Calculated properties

At the SevenNet-0 (machine-learned potential) level, monoclinic Zr<sub>4</sub>RuPt<sub>3</sub>Si<sub>4</sub> [Pm] shows a shear modulus (Hill average) of 47.23 GPa, a Young's modulus (Hill average) of 130.2 GPa, a Poisson's ratio (Hill average) of 0.379, a longitudinal speed of sound in a polycrystal of 4.982 km/s, a transverse speed of sound in a polycrystal of 2.203 km/s and an elastic Debye temperature of 290.5 K.

According to GFN1-xTB (tight binding), Nb has a shear modulus (Hill average) of 36.04 GPa, a Young's modulus (Hill average) of 96.43 GPa, an elastic constant C11 of 140.9 GPa, an elastic constant C12 of 78.17 GPa, an elastic constant C44 of 39.55 GPa and a Poisson's ratio (Hill average) of 0.338. Measurements on it find a shear modulus of 37.5 GPa (bcc, polycrystal, 298 K), a Young's modulus of 103 GPa (wire), a C11 of 246.5 GPa (bcc, single crystal, 300 K), a C12 of 129.2 GPa (single crystal, 77 K, ultrasonic pulse-echo), a C44 of 28.73 GPa (bcc, single crystal, 300 K, adiabatic) and a Poisson's ratio of 0.397 (bcc).

According to SevenNet-l3i5 (machine-learned potential), cubic MnCoS [P-43m] has a shear modulus (Hill average) of 23.08 GPa, a Young's modulus (Hill average) of 66.05 GPa, a highest zone-centre vibration of the computed cell of 378.8 cm⁻¹, an energy relative to the F-43m order of 72.45 meV/atom and a Poisson's ratio (Hill average) of 0.431.

At the MACE-MPA-0 (machine-learned potential) level, MgAu2P [Cmcm] (remark: doubtful: it relaxed to a cell whose proportions differ from the given one's by over 8%) shows a shear modulus (Hill average) of 18.16 GPa, a Young's modulus (Hill average) of 49.09 GPa, a highest zone-centre vibration of the computed cell of 233.7 cm⁻¹, a Poisson's ratio (Hill average) of 0.352, a longitudinal speed of sound in a polycrystal of 2.851 km/s and a transverse speed of sound in a polycrystal of 1.364 km/s.

According to PET-OMat-S (machine-learned potential), trigonal ScLuAl<sub>2</sub>O<sub>6</sub> [P-3m1] has a shear modulus (Hill average) of 95.54 GPa, a Young's modulus (Hill average) of 245.1 GPa, an elastic constant C11 of 290.4 GPa, an elastic constant C12 of 128.2 GPa, an elastic constant C13 of 143.0 GPa and an elastic constant C33 of 281.7 GPa.

At the PBEsol+D3(BJ) level, trigonal Zn<sub>2</sub>PCl [P3m1] shows a shear modulus (Hill average) of 19.44 GPa, a Young's modulus (Hill average) of 52.76 GPa, an elastic constant C11 of 113.3 GPa, an elastic constant C12 of 73.21 GPa, an elastic constant C13 of 31.52 GPa and an elastic constant C33 of 79.87 GPa.

At the PET-OMAD-S (machine-learned potential) level, orthorhombic GePt<sub>3</sub>S<sub>4</sub> [Pmmm] shows a shear modulus (Hill average) of 19.28 GPa and a Young's modulus (Hill average) of 53.77 GPa.

According to SevenNet-0 (machine-learned potential), Be12Cr [I4/mmm] has a shear modulus (Hill average) of 60.28 GPa, a Young's modulus (Hill average) of 161.2 GPa, an elastic constant C11 of 281.5 GPa, an elastic constant C12 of 116.4 GPa, an elastic constant C13 of 114.2 GPa and an elastic constant C33 of 233.2 GPa.

At the GGA-PBEsol level, MgZnO2 [P-6m2] shows a shear modulus (Hill average) of 51.90 GPa, a Young's modulus (Hill average) of 139.0 GPa, an elastic constant C11 of 196.0 GPa, an elastic constant C12 of 138.2 GPa and an elastic constant C13 of 101.1 GPa.

According to MACE-MPA-0 (machine-learned potential), cubic MoWCo<sub>4</sub> [F-43m] has a shear modulus (Hill average) of 101.7 GPa, a Young's modulus (Hill average) of 265.3 GPa, an elastic constant C11 of 354.7 GPa, an elastic constant C12 of 162.2 GPa and an elastic constant C44 of 105.5 GPa.

At the MACE-MPA-0 (machine-learned potential) level, tetragonal Sr<sub>2</sub>ZrRuO<sub>6</sub> [P4/mmm] (remark: not the ground state) shows a shear modulus (Hill average) of 74.10 GPa, a Young's modulus (Hill average) of 191.9 GPa, a Poisson's ratio (Hill average) of 0.295, a longitudinal speed of sound in a polycrystal of 6.756 km/s, a transverse speed of sound in a polycrystal of 3.643 km/s and an elastic Debye temperature of 504.9 K.

According to WC, MgTiO3 [Pm-3m] has a shear modulus (Hill average) of 91.60 GPa, a Young's modulus (Hill average) of 237.5 GPa, an elastic constant C11 of 365.2 GPa, an elastic constant C12 of 109.2 GPa and an elastic constant C44 of 73.03 GPa.